Simulation summary

AlGa$_2$P$_2$As (No. 119), pressurized to 4 GPa; PBEsol; calculated minimum direct band gap: 1.441 eV
SbI$_3$Br$_2$Cl$_6$ (No. 2), pressurized to 6 GPa; r²SCAN+D3(BJ); calculated minimum direct band gap: 1.109 eV
white tin (tin), -2.4% axial strain in the [100] direction; PET-OMat-S (machine-learned potential); cell volume per atom: 28.3 Å3/atom [observed: unstrained Sn (I41/amd): volume 27.05 Å³/atom (diffraction)]
Ga$_2$HgS$_2$Se$_2$ (No. 5); TASK; calculated energy band gap: 2.34 eV
Al2B3P5 (Imm2); r2SCAN; lowest Γ-point phonon frequency excluding acoustic modes (imaginary reported as negative): 123.2 1/cm; average lattice thermal conductivity at 300 K: 66.49 W/(m·K); κ$_l$,avg (300 K, no isotope scattering): 67.71 W/(m·K)
ThRb$_2$Cl$_4$IBr (No. 8), at the lattice parameters of Cs$_2$ThCl$_4$IBr; HSE06; lowest Γ-point phonon frequency excluding acoustic modes (imaginary reported as negative): 11.29 1/cm
LiLa2AuO2Se2 (P-4m2); HISS+SOC; calculated energy band gap: 2.44 eV
ZnTi$_3$C (No. 221); PBEsol (remark: without LO-TO splitting); highest phonon wavenumber at q = 0 (without LO–TO splitting): 727 1/cm